DFT results

When MgB4 (space group Pnma) is calculated with B3LYP, the lattice constant a is 5.538 Å, the lattice constant b is 4.382 Å and the lattice constant c is 7.357 Å. As measured, MgB4 (Pnma) has a = 5.464, b = 4.428, c = 7.472 Å (diffraction, on the paper's own axes). When RbAg2SbS4 (space group P3221) is calculated with vdW-DF2, the lattice constant a is 6.891 Å and the lattice constant c is 17.356 Å. Experiment gives it a = 6.63, c = 16.7 Å (diffraction).